First-principles data

Within r²SCAN, the (001) surface plane of MgHf4N5 [I4/m] is found to have a surface energy γ of 1.68 J/m². Within PBEsol, the (11-2) surface plane of Ni7PdSi8 [P-1] (spin-unpolarized) is found to have an electron work function of 5.06 eV. Within r²SCAN, SrGa2As2 [P2/m] is found to have an Eb (hydrogenic donor) of 6.7 meV, a hydrogenic donor radius of 60.7 Å and a static dielectric constant for point-charge screening of 17.4. Ti4CrBi2 [I4/mcm] was studied in r²SCAN, where its average volume per atom equals 20.2 Å³ per atom. NdNbO4 (neodymium niobate) [C2/c] was studied in the free ion's multiplets, where its theoretical free-ion effective moment per f ion at room temperature equals 3.7 μB. Within r2SCAN+U+rVV10, Mg3BeCr8F48 [P-1] (remark: the magnetic order is undecided) is found to have a magnetization M of 0.13 Bohr magnetons per atom. Within r²SCAN, TlGaTe2 (thallium gallium telluride) [I4/mcm] (spin-unpolarized) is found to have a calculated density of 7.07 g/cm^3, a cohesive energy of the solid of 2.41 eV per atom and a DOS at EF of 0.085 per eV per atom. A neutral N vacancy in Zr8N7 [C2/m] was studied in r²SCAN, where its M_tot(with vacancy) − M_tot(pristine) equals 0.00 μB. Within r²SCAN, hexagonal close-packed rhenium is found to have an average volume per atom of 14.7 Å³ per atom. Experimentally, it has a volume of 14.71 Å³/atom (diffraction). Pt3Si [Pnma] was studied in r²SCAN, where its modulus of rigidity (G) equals 49 GPa and its modulus of elasticity equals 136 GPa. Ca24Hf3IrO32 [Pm-3m] was studied in r²SCAN, where its modulus of rigidity (G) equals 72 GPa and its modulus of elasticity equals 177 GPa. AgScS2 [R3m] was studied in HSE06, where its calculated Eg equals 2.16 eV.